{"formula": "ZrTaC", "case": "slab model of the (110) surface, about 9 Å thick (on the ordered crystal's own axes), with Si for the outermost C", "xc": "PBEsol", "mean NN distance [Å]": 2.216, "thickness between the outermost atoms [Å]": 8.898, "minimum distance d_min from a substitution site to any atom in the rest of the slab [Å]": 2.547}
{"formula": "Mg3Cd3SSe5", "sg": "Cm", "xc": "SevenNet-0 (machine-learned potential)", "mean atomic volume [Å3/atom]": 27.8}
{"formula": "Ti5Mn4Co(110) surface", "sg": "P4/mmm", "case": "4.2 Å film", "xc": "PBEsol", "near-Fermi-level density of states (DOS, window half-width ≈ 0.2 eV) [states/eV per atom]": 1.217, "maximum local spin moment [μ_B]": 1.903}
{"formula": "CdMn2Br6", "sg": "P-31m", "case": "isolated sheet, 2 layers", "xc": "rVV10", "IP [eV]": 6.17}
{"formula": "PtSe2", "sg": "R-3m", "case": "W substitutional on Pt (W_Pt), 1 in 8", "xc": "rVV10", "remark": "doubtful: a missing or small moment may come from starting with too little spin, or none", "substitutional energy [eV]": 1.33}
{"formula": "La3TiAl2O9", "sg": "Cmmm", "case": "neutral missing La atom (v_La) (site 2 of 2), 30-atom cell", "xc": "BEEF-vdW", "near-Fermi-level density of states (DOS, window half-width ≈ 0.4 eV) [states/eV per atom]": 0.401, "total magnetization of the cell [μ_B]": 0.038, "maximum local spin moment [μ_B]": 0.004}
{"formula": "CdClI", "case": "isolated sheet", "xc": "HSE06", "lattice parameter a [Å]": 4.142, "lattice parameter b [Å]": 6.975, "thickness between the outermost atoms [Å]": 3.572}
{"formula": "SiGe3S4", "sg": "Cm", "xc": "SevenNet-l3i5 (machine-learned potential)", "remark": "doubtful: it includes the strain energy of another functional's geometry", "mixing energy relative to SiS and GeS in the Cmc21 structure [meV/atom]": 5.803}
{"formula": "BaTiO3", "sg": "C2/m", "lab value": "BaTiO3 (P4mm): formation enthalpy -1660 kJ/mol, or -3.441 eV/atom (298 K, Barin's thermochemical tables)", "xc": "GAM", "remark": "doubtful: it includes the strain energy of another functional's geometry", "formation enthalpy [eV atom⁻¹]": -2.67}
{"formula": "Cd2Si2Sb3As", "sg": "C2", "xc": "SevenNet-l3i5 (machine-learned potential)", "mean atomic volume [Å3/atom]": 29.6}
{"formula": "TaWSi", "sg": "Pnma", "case": "neutral W vacancy, 24-atom cell", "xc": "HSE06", "near-Fermi-level density of states (DOS, window half-width ≈ 0.4 eV) [states/eV per atom]": 0.382}
{"formula": "InGa2As3(100) surface", "sg": "C2", "case": "12.3 Å film", "xc": "PBEsol", "IP [eV]": 4.85}
{"formula": "Pt8Ni", "sg": "I4/mmm", "case": "(100) surface, 4.1 Å film", "xc": "PBEsol+SOC", "remark": "doubtful", "surface energy per unit area [J/m^2]": 2.39}
{"formula": "HfVS2Se2", "sg": "C2/m", "case": "isolated sheet, 1 layer", "xc": "r2SCAN+SOC", "magnetic moment per atom [μB/atom]": 0.18}
{"formula": "V2Rh9Al", "sg": "P4/mmm", "xc": "MS0", "near-Fermi-level density of states (DOS, window half-width ≈ 0.4 eV) [states/eV per atom]": 0.681}
{"formula": "In2TeMoO8(010) surface", "sg": "Cmmm", "case": "10.4 Å film", "xc": "mBEEF", "remark": "doubtful", "work function Φ [eV]": 5.72}